Computed values

| Formula | Symmetry | Case | Theory | Remark | Computed band gap [eV] | expt. |
|---|---|---|---|---|---|---|
| HfTi3O8 | Cm | - | PBE0 | - | 4.46 | - |
| InGeTe3 | P-31m | - | DFT-HSE06 | - | 1.06 | - |
| GeNi6Ga | P4/mmm | - | PBEsol+DMFT | - | 0.00 | - |
| PbTaNbV2O11 | R3m | ε_biax = +2% in the (0001) plane | DFT-HSE06 | - | 3.83 | - |
| CaHfSe3 | Amm2 | - | DFT-HSE06 | - | 0.66 | - |
| cubic strontium ferrate(IV) | - | +2% biaxial strain parallel to (001), zero out-of-plane strain | HLE17 | - | 0.00 | SrFeO3 (Pm-3m): band gap = 0.0 eV (film, ellipsometry) |
| CrVAl | I4mm | - | TM | - | 0.00 | - |
| Fe5CoNi6 | Immm | - | DFT-PBEsol | - | 0.00 | - |
| perovskite cadmium titanate | Pnma | - | evGW0@r2SCAN | - | 3.85 | band gap = 2.8 eV (powder, diffuse reflectance) |
| K4OBr2 | I4/mmm | +1% axial strain in the [110] direction | HSE06@PBE | - | 2.48 | - |
| Si2Te5 | C2/m | - | DFT-HSE06 | - | 0.00 | - |
| AgAu4Sn | F-43m | - | HSE12s | - | 0.00 | - |
| LuMn2Sn2 | I4/mmm | -4.5% biaxial strain parallel to (100), zero out-of-plane strain | HISS | not the ground state; doubtful | 0.00 | - |
| Sr4CrFeO6 | C2/m | +1.6% [001] uniaxial strain, lateral dimensions fixed | vdW-DF2 | - | 0.00 | - |
| Nb5Te2 | I4/mmm | +2% biaxial strain in the (001) plane | DFT-r2SCAN | - | 0.00 | - |
| SrAg2Sn3 | P6/mmm | constrained to the SrAg2Al3 lattice | DFT-HSE06 | - | 0.00 | - |